Simulation summary

| Compound | Space group | Case | Method | Remark | Result | measured |
|---|---|---|---|---|---|---|
| ErV2Ga4 | No. 139 | - | r2SCAN | - | average volume per atom 16 A^3/atom | volume = 16.22 Å³/atom (diffraction) |
| NbFeGe | Pnma | (001) surface, 10.5 Å film | HSE06 | - | magnetic moment 1.0 μB per atom | - |
| BaHBrCl | No. 6 | - | PET-MAD-S 1.6 (machine-learned potential) | - | Hill shear modulus 7.81 GPa; aggregate Young's modulus Y (VRH) 21.52 GPa; highest Γ-point phonon frequency of the simulation cell 4429 cm⁻¹; ΔE_mix vs. P2/m BaHBr2 and P2/m BaHCl2 12.02 meV/atom; ν (Hill average) 0.377; longitudinal wave speed c_L in a polycrystal 3.189 km s⁻¹ | - |
| LaAuGa2 | No. 166 | Si_{Ga}, 1 in every 16 substituted | PBEsol | - | density of states within about 0.4 eV of the Fermi energy 0.460 states/eV per atom | - |
| CmAs | - | (001) surface slab, slab thickness of about 12 Å | HISS | - | density of states within about 0.2 eV of the Fermi energy 0.055 states/eV per atom; spin polarization P close to the Fermi level 94.21 %; highest spin magnetic moment among all atomic sites 6.838 μ_B | - |
| SnPd7Te8 | No. 8 | distant pair | PBEsol | - | density of states within about 0.4 eV of the Fermi energy 0.530 states/eV per atom | - |
| ordered In0.8Ga0.2P0.6Sb0.4 | No. 119 | - | PBEsol | - | calculated HOMO-LUMO energy gap ΔE_HL 0.000 eV | - |
| ordered Mg0.5Cd0.5S0.5Te0.5 | No. 160 | - | HSE06 | - | calculated maximum bandgap in the neighbourhood of the Fermi energy 1.211 eV; calculated HOMO-LUMO energy gap ΔE_HL 1.211 eV | - |
| In2GaAl3N6 | No. 6 | N_{i}^×, 24-atom host supercell | HSE06 | - | calculated maximum bandgap in the neighbourhood of the Fermi energy 1.722 eV; calculated HOMO-LUMO energy gap ΔE_HL 1.722 eV; net magnetic moment of the simulation cell (spin only) 1 μ_B; highest spin magnetic moment among all atomic sites 0.494 μ_B | - |
| LaCr2Si2C | No. 123 | Sb_{Cr}, 1 in every 8 substituted | PBEsol+DMFT | - | largest long-lived d-shell local moment in the paramagnetic state 0.706 μ_B; maximum equal-time d-shell moment 2.047 μ_B | - |
| MgZr6Bi2 | P-62m | - | r2SCAN | - | formation enthalpy -0.2 eV per atom | - |
| Sc7TiMo2Al6 | C2 | - | PBEsol | - | ΔE_mix vs. I4/mmm Sc4MoAl3 and I4/mmm Ti4MoAl3 -7.569 meV/atom | - |
| Rh5Al | No. 65 | - | PBEsol | - | average volume per atom 14 A^3/atom | - |
| Cu14ZnGe | Amm2 | neutral Cu vacancy (site 4 of 7), 48-atom cell, from the pure elements | r2SCAN | - | defect formation energy 1.0 eV | - |
| NbPt7 | C2/m | neutral Nb-on-Pt antisite (next to 12 Pt), 32-atom cell | HSE06 | - | density of states within about 0.4 eV of the Fermi energy 0.486 states/eV per atom | - |
| Sr4Cu3AgZn2 | Cm | - | PBEsol | - | formation enthalpy -0.1 eV per atom | - |
| TaTe4I | P-1 | sheet, 2 layers | HSE06+D3 | - | conduction band minimum below the vacuum level 4.6 eV | - |
| Na2ZnSiSe4 | No. 82 | (100) facet, film 6.7 angstroms in thickness | HSE06 | - | calculated direct gap E_g,dir 3.324 eV | - |
| Y2NiP | Amm2 | (010) surface, 11.6 Å film | WC | - | vacuum work function 3.0 eV | - |
| ordered PbS0.5Te0.5 | - | atomically thin sheet | HSE06@PBE | doubtful | ionization potential 4.4 eV | - |
| NiCu | No. 166 | H_{i}^×, 36-atom host supercell | r2SCAN | - | displacement d_max of the most displaced host atom 0.042 Å | - |
| Ti2W2AlC3 | No. 187 | Cd_{Al} (next to 6 Al and 6 W), 12.5% Cd doping | r2SCAN | - | unit-cell parameter a 3.056 Å; length of lattice vector c 23.72 Å; ⟨d_NN⟩ (dopant site, 12-fold coordination) 2.995 Å; relative variation of the volume per atom 0.600 % | - |
| La5Ru3Al2 | No. 199 | - | r2SCAN | - | unit-cell parameter a 9.950 Å | - |
| NiAu2Zn | No. 99 | - | PBEsol | - | formation enthalpy -0.1 eV per atom | - |